Calculated properties

DFT-LDA predicts that Na2Li2TaNb3O12 [R3] (remark: doubtful: the cell and its end members may not have kept one structure) has a mixing energy relative to NaLiNb2O6 and NaLiTa2O6 in the R3 structure of 0.981 meV/atom. MACE-MPA-0 (machine-learned potential) predicts that a (100) slab of ZnAg2SiSe4 [I-4, #82] (15.0 Å film) has a surface energy per unit area of 0.40 J/m^2. DFT (PBEsol) gives Ta substituting for V in KNaVF6 [F-43m] (1 in 4) (remark: doubtful) a density of states within about 0.4 eV of the Fermi energy of 0.360 states/eV per atom and an electron spin polarization in an energy window around EF of 95.89 %. DFT (PBE) gives a (11-20) slab of ordered Ta0.5Nb0.5C [R-3m, #166] (4.7 Å film) a vacuum work function of 4.20 eV. SevenNet-0 (machine-learned potential) gives a (010) slab of ordered PbSe0.4Te0.6 [C2/m, #12] (12.6 Å film) a surface energy per unit area of 0.12 J/m^2. DFT-LDA gives a (11-20) slab of GaIn2PAs2 [P3m1, #156] (4.2 Å film) an ionisation energy of 5.36 eV. EAM (force field) predicts that a (10-11) slab of Cu3Pd2 [R-3m, #166] (9.3 Å film) has a surface energy per unit area of 1.69 J/m^2. r2SCAN+rVV10 gives SnHf2S6 [C2/m, #12] a harmonic average of the effective mass of holes over crystal directions of 0.664 mₑ. HSE06@PBE predicts that a (0001) slab of AlGaO3 [R-3, #148] (17.9 Å film) has a computed bandgap of 5.30 eV. In the lab, AlGaO3 (alloy, R-3c) shows a band gap of 6.45 eV (film, XPS energy-loss onset). DFT (PBE) gives olivine-type FeLiAsO4 (remark: not the ground state) a largest local spin magnetic moment μ_spin of 3.340 μ_B. r2SCAN meta-GGA gives a (100) slab of Zn2MgTe3 [Imm2, #44] (10.9 Å film) an ionisation energy of 5.63 eV. DFT (PBEsol) predicts that a neutral Lu_Ru center in Ru2LuSi2 [I4/mmm, #139] (25-atom cell) has a density of states within about 0.4 eV of the Fermi energy of 0.521 states/eV per atom.